formula & space group & method & remark & result & expt. \\
\hline
YTiO2N & P212121 & HSE06+D3 & - & mean atomic volume 11.0 Å³ per atom & - \\
RhPd8Pb & P4/m & PBE & - & formation energy -0.07 eV/atom & - \\
MgRa$_2$Cl$_6$ & Fm$\bar{3}$m & r2SCAN0 & - & net magnetic moment μ 0.00 μB/atom & - \\
Bi$_2$ScNaK$_2$ & Ibam & r2SCAN+rVV10 & - & net magnetic moment μ 0.00 μB/atom & - \\
Ac3Pd4Bi & Pmmm & r2SCAN & - & width of the central 80% of the occupied Pd d states 2.35 eV & - \\
Fe$_2$Cu$_4$K$_3$S$_6$ & C2/m & r2SCAN & - & mean atomic volume 19.5 Å³ per atom & - \\
Sn$_4$RuMg & I4/mcm & PBE & - & modulus of elasticity in shear 49 GPa; Young's modulus (Y) 121 GPa & - \\
RuCoNaCl$_6$ & P312 & r2SCAN+U+rVV10 & - & formation energy -1.13 eV/atom & - \\
VMg$_4$O$_5$ & I4/m & r2SCAN & - & formation energy -2.81 eV/atom & - \\
perovskite UBaS$_3$ & - & r2SCAN+rVV10 & - & ρ 5.58 g/cc; ΔE vs. competing phases 12 meV per atom; cohesive energy (E$_{coh}$) 5.60 eV/atom & density 5.6 g/cm³ (GdFeO3 type, X-ray density, X-ray powder diffraction) \\
tetragonal MgH$_2$ & - & HSE06 & - & mean atomic volume 10.1 Å³ per atom & volume 10.27 Å³/atom (diffraction) \\
HgAl2S4 & I-4 & r2SCAN+rVV10 & - & mean atomic volume 22.3 Å³ per atom & volume 22.07 Å³/atom (diffraction) \\
FeNa$_4$O$_3$ & Cmc2$_1$ & r2SCAN & - & net magnetic moment μ 0.00 μB/atom & - \\
Li$_6$SeS$_2$ & P$\bar{6}$2m & PBE & - & computed E$_g$ 3.04 eV & - \\
TlTaBr6 & F-43m & rev-vdW-DF2 & the crystal is unstable & energy of decomposition with release of solid Br 0.89 eV per Br atom & - \\
Ga$_2$Ir$_6$B & Fm$\bar{3}$m & r2SCAN & - & bulk elastic modulus 286 GPa & - \\